Simulation summary

We ran PBEsol on Sn3Ge4Si3 (Cm) (remark: doubtful: it relaxed to a cell whose proportions differ from the given one's by over 8%) and found that its V/N is 25 Å3/atom. We ran PBE on Y$_6$ScInN$_8$ (C2/m) (+1.5% [001] uniaxial strain) and found that its length of lattice vector a is 22.25 Å, its lattice parameter b is 3.413 Å, its lattice constant c is 6.035 Å, its density is 5.865 g/cm^3, its nearest-neighbor distance averaged over all atoms is 2.394 Å and its minimum distance from Y to its nearest neighbors is 2.377 Å. When K$_3$B$_2$Ta$_2$NbO$_{12}$ (Amm2) is calculated with SevenNet-l3i5 (machine-learned potential), the heat of formation is -2.6 eV atom⁻¹. We ran PET-OMAD-S (machine-learned potential) on a 2D sheet of PbBr$_2$ and found that its in-plane ⟨Y$_{2D}$⟩ is 12.51 N/m. We ran PBE+U on Co$_2$Mn$_5$VO$_{12}$ (C2/m) and found that its heat of formation is -1.7 eV atom⁻¹. When In$_3$B$_2$AlSb$_6$ (C222) is calculated with PBE+D3, the average DOS within approximately ±0.4 eV of the Fermi level is 0.089 states/eV per atom. We ran PBEsol on Ag$_3$Cu$_3$Sn$_2$ (Pm) ((001)-plane biaxial strain: +3%) and found that its maximum distance from Sn to its first-shell neighbors is 3.075 Å and its lattice strain Δd/d$_0$ of the (001) planes is -2.369 %. We ran PBEsol on PdIn$_2$Zn (Pmm2) (at the lattice parameters of PdCd$_2$Zn) and found that its average DOS within approximately ±0.2 eV of the Fermi level is 0.298 states/eV per atom and its ⟨v$_F$⟩ is 7.520 10⁵ m/s. We ran LDA on W$_4$CoNi (R$\bar{3}$m) and found that its calculated bandgap is 0.0 eV. When orthorhombic MnP (Pnma) (+3% uniaxial strain along [010], other dimensions held) is calculated with PET-OMat-S (machine-learned potential), the E(ε) − E(0) is 7.800 meV atom⁻¹ and the uniaxial stress σ (positive in tension) is 6.768 GPa. When chalcopyrite MgSiP$_2$ (I$\bar{4}$2d) is calculated with LDA, the electron effective mass m* is 0.34 mₑ. When rock-salt VN (Fm$\bar{3}$m) is calculated with LDA (VWN), the average DOS within approximately ±0.2 eV of the Fermi level is 0.857 states/eV per atom and the ⟨v$_F$⟩ is 4.410 10⁵ m/s. When TaTiSi$_2$ (Cmmm) ((010)-plane biaxial strain: +1.6%) is calculated with LDA, the maximum distance from Si to its first-shell neighbors is 2.930 Å and the lattice strain Δd/d$_0$ of the (010) planes is -1.406 %. We ran rev-vdW-DF2 on TaSiC2 (Pmm2) and found that its average DOS within approximately ±0.2 eV of the Fermi level is 0.388 states/eV per atom. When MnFePd$_6$ (Fm$\bar{3}$m) (+3% (001) biaxial strain, out-of-plane dimension fixed) is calculated with PBEsol (remark: doubtful), the spin polarization near the Fermi level is -26.26 %. When Mg$_4$SSe$_2$Te (P3m1) is calculated with PET-MAD-S 1.6 (machine-learned potential), the VRH shear modulus G is 16.79 GPa, the Young's modulus E in the Hill approximation is 44.89 GPa, the C$_{11}$ is 70.07 GPa, the C$_{12}$ is 36.08 GPa, the C$_{13}$ is 31.96 GPa and the C$_{33}$ is 72.55 GPa. We ran PBE on Na$_2$AlInSi$_4$O$_{12}$ (C2) (+2.4% (001) biaxial strain, out-of-plane dimension fixed) and found that its nearest-neighbor distance averaged over all atoms is 1.756 Å, its minimum distance from Si to its nearest neighbors is 1.607 Å and its maximum distance from Si to its first-shell neighbors is 1.675 Å. When Pb$_3$Se$_2$Te (C2/c) is calculated with LDA, the V/N is 29 Å3/atom. When α-Fe$_2$O$_3$ (R$\bar{3}$c) is calculated with PBE+U, the magnetic moment per atom is 0.0 Bohr magnetons per atom. In the lab, it shows a saturation moment per atom of 0.002 μB (α (hematite), in a saturating field, along perpendicular to [111], weak ferromagnetic moment of canted antiferromagnet). When CsGeClI$_2$ (Pmmm) is calculated with PBE (remark: without LO-TO splitting), the highest optical phonon frequency at Γ is 137 cm-1. We ran PBE+U on LiFeMnO4 (Imma) and found that its length of lattice vector a is 5.846 Å, its lattice parameter b is 5.964 Å and its lattice constant c is 8.415 Å. We ran PBEsol on tetragonal perovskite BaTiO$_3$ (+2.4% [110] uniaxial strain) and found that its V/N is 13 Å3/atom. Experiment gives unstrained BaTiO3 (P4mm) a volume of 12.86 Å³/atom (diffraction). When Ga$_3$Al$_2$As$_2$Sb$_3$ (Imm2) (strained +5.4% in shear between [001] and [010]) is calculated with PBEsol, the E(ε) − E(0) is 10.17 meV atom⁻¹ and the shear component of the stress tensor is 2.280 GPa. When Dy$_4$Co$_{13}$C$_4$ (Cmmm) is calculated with PBE, the V/N is 13 Å3/atom.